Calculated properties

Calculations on Mn3Pt in Pm-3n (spins up-up-down) with DFT (LDA) (remark: doubtful) yield a cell volume per atom of 11.6 Å³/atom. In the lab, Mn3Pt (Pm-3m) shows a volume of 14.08 Å³/atom (diffraction).
With DFT-r2SCAN, we obtain for lonsdaleite (carbon) a cell volume per atom of 5.7 Å³/atom. As measured, it has a volume of 5.66 Å³/atom (diffraction).
Calculations on MgCd2Te3 in P3m1 with DFT-r2SCAN yield a cell volume per atom of 34.7 Å³/atom.
With DFT-r2SCAN, we obtain for In8N4P2SbAs in Cm, #8 a cell volume per atom of 21.5 Å³/atom.
Calculations on monostrontium ruthenate (SrRuO3) in Pnma, #62 with DFT-PBEsol yield a cell volume per atom of 11.9 Å³/atom. In the lab, it shows a volume of 12.08 Å³/atom (diffraction).
With PET-OMat-S+D3(BJ) (machine-learned potential), we obtain for C2H6Hg in P21/c (at 0.5 GPa) a cell volume per atom of 10.2 Å³/atom.
With DFT-r2SCAN, we obtain for Zn3STe2 in Imm2, #44 a cell volume per atom of 25.3 Å³/atom.
Calculations on Cd2Sn2SiO8 in C2/m, #12 with MACE-MPA-0 (machine-learned potential) yield a cell volume per atom of 13.4 Å³/atom.
With DFT-PBEsol, we obtain for Sn2Pb2SSe3 in P3m1, #156 (under 1.5 GPa pressure) a cell volume per atom of 31.9 Å³/atom.
With HSE06+D3(BJ), we obtain for TiNb3S4Se4 in P3m1 (at 3 GPa) a cell volume per atom of 18.6 Å³/atom.
With LDA+U, we obtain for H4PdO2I2 in Pmna (at 2.5 GPa) a cell volume per atom of 14.4 Å³/atom.
With DFT-PBEsol, we obtain for Ni2C in Pnnm, #58 a cell volume per atom of 9.2 Å³/atom.
With r2SCAN+D3(BJ)-ATM, we obtain for monoclinic benzene (C6H6) (-3% (001) biaxial strain) a cell volume per atom of 9.0 Å³/atom. In experiments on unstrained C6H6 (P21/c), the volume is 8.31 Å³/atom (120 K, diffraction).
With DFT-r2SCAN, we obtain for NbMn2Ga in Fm-3m, #225 (FM state) (remark: doubtful) a cell volume per atom of 15.0 Å³/atom.
With TM, we obtain for VMn2Si in P4/mmm a cell volume per atom of 11.2 Å³/atom.
Calculations on Li2CdSTe in P3m1 (+4.5% biaxial strain in the (0001) plane) with DFT-HSE06 yield a cell volume per atom of 23.6 Å³/atom.
With DFT-HSE06, we obtain for SrRuCuZn in R3m, #160 a cell volume per atom of 21.3 Å³/atom.
Calculations on ScHfAu4Si2 in Amm2, #38 (-1.6% (001) biaxial strain) with DFT-PBEsol yield a cell volume per atom of 16.8 Å³/atom.
With DFT-r2SCAN, we obtain for MoPd3Rh5 in Imm2 a cell volume per atom of 14.2 Å³/atom.
With rVV10, we obtain for niobium disulphide (NbS2) in R-3m, #166 a cell volume per atom of 20.4 Å³/atom.
Calculations on MgPd3 in Pmmn, #59 (under 3 GPa pressure) with EAM (force field) yield a cell volume per atom of 15.8 Å³/atom.
Calculations on BaMnAlIn2 in P4/mmm, #123 with DFT-PBEsol yield a cell volume per atom of 24.2 Å³/atom.
With DFT-HSE06, we obtain for Sc3Al2Ga2N7 in R3m, #160 a cell volume per atom of 9.9 Å³/atom.
Calculations on tribarium silicate (Ba3SiO5) in I4/mcm, #140 with DFT-HSE06 yield a cell volume per atom of 16.6 Å³/atom. Experiment gives Ba3SiO5 (I4/mcm) a volume of 16.62 Å³/atom (diffraction).